Simulation summary

rSCAN run on cubic ordered Ge0.125Sn0.875 in P-43m finished: density of states within about 0.2 eV of the Fermi energy = 0.055 states/eV per atom
r2SCAN run on monoclinic HfTe4V in P2/m (remark: doubtful: it includes the strain energy of another functional's geometry) finished: heat of formation = -0.69 eV/atom
LDA run on monoclinic H12N6O4Pd in C2/m (remark: doubtful: the gap is so narrow that the bands may be crossed or inverted) finished: calculated lowest direct bandgap = 0.164 eV
PET-OMAD-S (machine-learned potential) run on trigonal C2Mo3O4Ti3 in P-3m1 finished: V/N = 10.0 Å^3/atom
PBEsol run on SSeTi, 2D slab, constrained to the MoSSe lattice finished: work function φ = 5.66 eV
PBEsol run on W3Re in Immm (remark: without LO-TO splitting) finished: highest Γ-point phonon frequency = 216 cm-1
PBEsol run on tetragonal ordered HgTe0.5S0.5 in P-4m2 finished: calculated density = 7.788 g cm⁻³, average nearest-neighbor distance = 2.644 angstrom, lattice parameter a = 4.397 angstrom, c-axis length = 6.186 angstrom, mean distance d_avg of the 4 nearest atoms from the Hg site = 2.691 angstrom
LDA run on cubic Bi3In4Sb in P-43m finished: G_H = 15.59 GPa, polycrystalline Young's modulus (Hill) = 41.48 GPa, elastic tensor component C11 = 54.99 GPa, elastic tensor component C12 = 33.80 GPa, elastic tensor component C44 = 20.18 GPa, Poisson's ratio ν_H in the Hill approximation = 0.331
SevenNet-0 (machine-learned potential) run on rhombohedral IrMo in R-3m, (0001) biaxial strain, ε = +1.5% finished: V/N = 15.3 Å^3/atom; vs experimental value: unstrained IrMo (Pmma): volume = 14.64 Å³/atom (diffraction)
PBEsol run on tetragonal Co2Pd3Si10 in I4/mmm finished: density of states within about 0.4 eV of the Fermi energy = 0.245 states/eV per atom
GFN1-xTB (tight binding) run on PtNi3Si4 in Pm, +1% biaxial strain in the (001) plane (remark: doubtful: it relaxed to a cell whose proportions differ from the given one's by over 8%) finished: strain energy = 0.748 meV/atom, ⟨σ_∥⟩ (tension positive) = 0.914 GPa
PBE run on orthorhombic ordered Ta5Ge1.5Si1.5 in Fmm2, [100] axis strained by +2%, remaining dimensions unchanged finished: calculated band-gap energy = 0.00 eV
LDA run on NaCl-type SZn (remark: doubtful: it includes the strain energy of another functional's geometry) finished: energy relative to the P63mc phase = 272.2 meV/atom
PBEsol run on orthorhombic CrS4Ta in Cmmm, -1.5% strain applied along the [010] axis finished: first-shell Cr bond distance (max.) = 2.332 angstrom, average transverse strain = 0.262 %
PBEsol run on t-O2Zr, +0.8% strain applied along the [100] axis (remark: without LO-TO splitting) finished: highest Γ-point phonon frequency = 640 cm-1; vs experimental value: unstrained O2Zr (tetragonal, P42/nmc): highest zone-centre phonon = 648 cm⁻¹ (powder, Raman spectroscopy)
HSE06 run on Mg5Cd3S8 in Cmm2 finished: calculated lowest direct bandgap = 3.451 eV
PBE run on rhombohedral BiLi6O6Rb in R-3m finished: hole effective mass (harmonic mean over directions) = 1.725 m_e, G_H = 47.60 GPa, polycrystalline Young's modulus (Hill) = 119.0 GPa, elastic tensor component C11 = 143.3 GPa, elastic tensor component C12 = 56.29 GPa
LAK run on Sn6SSe2Te3 in C2/m (remark: doubtful: it includes the strain energy of another functional's geometry) finished: heat of formation = -0.16 eV/atom
PBE+U run on weberite-type Gd3NbO7 in C2221 finished: V/N = 14.3 Å^3/atom
PBEsol run on orthorhombic HfMoNbO8V in Pmmm finished: total magnetic moment per atom = 0.30 Bohr magnetons per atom
PBE+D3(BJ) run on hexagonal MoS4Ti in P-6m2 finished: elastic tensor component C44 = 11.26 GPa, Poisson's ratio ν_H in the Hill approximation = 0.264
PBE run on M'-O4TaY in P2/c finished: calculated density = 7.347 g cm⁻³, average nearest-neighbor distance = 1.987 angstrom, lattice parameter a = 5.145 angstrom, lattice parameter b = 5.536 angstrom, c-axis length = 5.333 angstrom, conventional unit cell angle β = 96.45 °; vs experimental value: a = 5.108 Å (powder XRD, on the paper's own axes); O4TaY (M' monoclinic, P2/c): density = 7.55 g/cm³ (lightly doped phosphor)
LDA run on monoclinic ordered Zr0.5Ti0.5O2 in P21, -1.5% strain applied along the [010] axis finished: V/N = 10.3 Å^3/atom
PBE run on monoclinic ordered Zr0.25Ti0.75O2 in Cm, (100) biaxial strain, ε = -1% (remark: doubtful) finished: average electron effective mass = 2.06 m_e
PBE+D3 run on hexagonal HgSn3 in P63/mmc finished: heat of formation = 0.06 eV/atom
PET-MAD-S 1.6 (machine-learned potential) run on tetragonal AlN8Sc5Y2 in P4/mmm finished: elastic tensor component C44 = 145.1 GPa, Poisson's ratio ν_H in the Hill approximation = 0.185, longitudinal acoustic velocity (polycrystalline average) = 8.892 km/s, aggregate shear-wave velocity V_S = 5.526 km/s, Debye characteristic temperature from elastic data = 794.3 K
r2SCAN run on trigonal Al2In4PSb5 in P3m1 finished: lattice parameter a = 4.450 angstrom, c-axis length = 22.10 angstrom, calculated density = 5.051 g cm⁻³, average nearest-neighbor distance = 2.701 angstrom
PBE run on tetragonal BPd5 in I4/mmm, [110] axis strained by +2.4%, remaining dimensions unchanged finished: calculated band-gap energy = 0.00 eV
PBEsol run on orthorhombic OsSeSn in Pmn21 finished: average electron effective mass = 0.66 m_e
PBE run on ScInSe2Te in R3m (remark: doubtful: the gap is so narrow that the bands may be inverted) finished: hole effective mass (harmonic mean over directions) = 0.406 m_e
PET-OMat-S+D3(BJ) (machine-learned potential) run on trigonal Ga6In2S3Se5 in P3m1, (0001) biaxial strain, ε = -2.25% finished: V/N = 23.7 Å^3/atom
PBE run on ZnSnI4, sheet finished: average nearest-neighbor distance = 2.954 angstrom, distance between the outermost atomic planes = 3.530 angstrom, lattice parameter a = 4.286 angstrom, lattice parameter b = 7.725 angstrom, mean distance d_avg of the 6 nearest atoms from the Zn site = 2.917 angstrom